Calculated properties

Fe2IrGa (space group P4/mmm, No. 123) by r2SCAN meta-GGA → states at the Fermi level 0.48 per eV per atom
Tl2Te3 (space group Cc, No. 9) by r2SCAN meta-GGA → r2SCAN gap without the coupling 0.52 eV [experiment: Tl2Te3 (C2/c): band gap 0.68 eV]